DFT results

Calculations on SbTeTh (space group P4/nmm) with DFT-PBEsol yield a density of states within about 0.2 eV of the Fermi level of 0.491 states/eV per atom, a shear modulus (Hill average) of 34.78 GPa, a Young's modulus (Hill average) of 90.89 GPa, an elastic constant C11 of 112.4 GPa, an elastic constant C12 of 75.55 GPa and an elastic constant C13 of 51.22 GPa. With DFT-PBE, we obtain for HInO2 (space group Pmn21) a mean electron effective mass of 0.24 m_e. Calculations on 4H-Ge with PET-MAD-S 1.6 (machine-learned potential) yield a lowest optical phonon at the zone centre (negative if imaginary) of 47.87 cm⁻¹. With DFT-r2SCAN, we obtain for Bi$_{2}$O$_{6}$PbTi (space group R3) (biaxially strained by -1% in the (0001) plane) (remark: doubtful) a mean electron effective mass of 1.03 m_e. With PET-OMat-S (machine-learned potential), we obtain for PdS (space group P4$_{2}$/mmc) a volume of 19.3 Å³/atom. In experiments on PdS (P42/m), the volume is 17.08 Å³/atom (diffraction). Calculations on Hf$_{2}$NbO$_{8}$Zr (space group Pmm2) with PW91 (remark: doubtful) yield a density of states within about 0.4 eV of the Fermi level of 0.258 states/eV per atom. Calculations on CdMg$_{2}$O$_{4}$Zn (space group P3m1) (P3m1 site ordering, fraction of unlike pairs = 20%) with DFT-r2SCAN yield a volume of 12.9 Å³/atom. With DFT-HSE06, we obtain for a 2D sheet of MoSe$_{2}$ (uniaxial strain ε$_{yy}$ = +1%, y in-plane and ⊥ shortest lattice vector) a theoretical smallest direct gap of 2.012 eV.